{"compound": "cubic Laves phase LaNi2", "method": "DFT-LDA", "density of states within about 0.2 eV of the Fermi level [states/eV per atom]": 0.587, "shear modulus (Hill average) [GPa]": 36.84, "Young's modulus (Hill average) [GPa]": 100.9, "elastic constant C11 [GPa]": 170.3, "elastic constant C12 [GPa]": 109.1, "elastic constant C44 [GPa]": 41.72}
{"compound": "Al1 B1 N2", "space_group": "P3m1", "system": "-2.25% uniaxial strain along [1-100]", "method": "PBE+D4", "volume [Å³/atom]": 8.1}
{"compound": "diplatinum silicide", "space_group": "I4/mmm", "system": "at 6 GPa", "method": "DFT (PBEsol)", "volume [Å³/atom]": 14.9, "lab value": "Pt2Si (I4/mmm) at ambient pressure: volume = 15.49 Å³/atom (diffraction)"}
{"compound": "Al2 Cu1 Pt1", "space_group": "P3m1", "method": "DFT (PBEsol)", "density of states within about 0.2 eV of the Fermi level [states/eV per atom]": 0.350, "shear modulus (Hill average) [GPa]": 43.43, "Young's modulus (Hill average) [GPa]": 117.9, "elastic constant C11 [GPa]": 182.8, "elastic constant C12 [GPa]": 108.6, "elastic constant C13 [GPa]": 100.0}
{"compound": "Al1 Ta1 Ti1 W1", "space_group": "F-43m", "method": "EAM (force field)", "bulk modulus [GPa]": 156}
{"compound": "L10 AuCu", "system": "+1.5% biaxial strain in the (001) plane", "method": "PBEsol+D3(BJ)", "volume [Å³/atom]": 13.7, "lab value": "unstrained AuCu (P4/mmm): volume = 14.39 Å³/atom (diffraction)"}
{"compound": "TiW2", "space_group": "I4/mmm", "method": "DFT (PBEsol)", "phonon-limited resistivity at 300 K [μΩ cm]": 11.9}
{"compound": "Ag1 Bi1 O2", "space_group": "R-3m", "method": "DFT (PBEsol)", "calculated band gap [eV]": 0.00}
{"compound": "Ti2AlN MAX phase", "system": "at 5 GPa", "method": "WC", "density of states within about 0.2 eV of the Fermi level [states/eV per atom]": 0.449}
{"compound": "wurtzite aluminum nitride", "system": "+1% biaxial strain in the (0001) plane", "method": "WC", "mean electron mass [m_e]": 0.29}
{"compound": "Al1 As3 Ga2", "space_group": "I-4m2", "method": "DFT (PBEsol)", "lowest optical phonon at the zone centre (negative if imaginary) [cm⁻¹]": 71.77, "mean lattice thermal conductivity at 300 K [W/(m K)]": 30.31, "lattice thermal conductivity across the c axis at 300 K [W/(m K)]": 33.43}
{"compound": "hexagonal rhenium diboride", "system": "-1% uniaxial strain along [0001]", "method": "r2SCAN meta-GGA", "resistivity from phonons at 300 K (in the basal plane) [μΩ cm]": 12.23, "resistivity from phonons at 300 K (along c) [μΩ cm]": 2.857, "electron-phonon coupling constant λ": 0.223, "electrons' mean free path at 300 K [nm]": 18.52}
{"compound": "C4 Nb1 Ta2 Ti1", "space_group": "I-4m2", "method": "DFT (PBE)", "density of states within about 0.2 eV of the Fermi level [states/eV per atom]": 0.319}
{"compound": "Ta3NbC4", "space_group": "P4/mmm", "method": "r2SCAN meta-GGA", "density of states within about 0.2 eV of the Fermi level [states/eV per atom]": 0.300, "shear modulus (Hill average) [GPa]": 219.2, "Young's modulus (Hill average) [GPa]": 539.3, "elastic constant C11 [GPa]": 611.8, "elastic constant C12 [GPa]": 254.8, "elastic constant C13 [GPa]": 128.1}
{"compound": "Cd1 Pb1 Se2", "space_group": "R-3m", "method": "DFT (PBEsol)", "remark": "doubtful", "mean electronic relative permittivity": 16.58, "mean lattice thermal conductivity at 300 K [W/(m K)]": 1.266, "lattice thermal conductivity across the c axis at 300 K [W/(m K)]": 1.211, "lattice thermal conductivity along the c axis at 300 K [W/(m K)]": 1.375, "mean lattice thermal conductivity at 300 K with a single isotope of each element [W/(m K)]": 1.269, "long-wavelength refractive index (mean over directions)": 4.072}
{"compound": "Al2PAs", "space_group": "P3m1", "system": "+2.4% biaxial strain in the (11-20) plane, other dimensions held", "method": "DFT (PBEsol)", "calculated band gap [eV]": 1.44}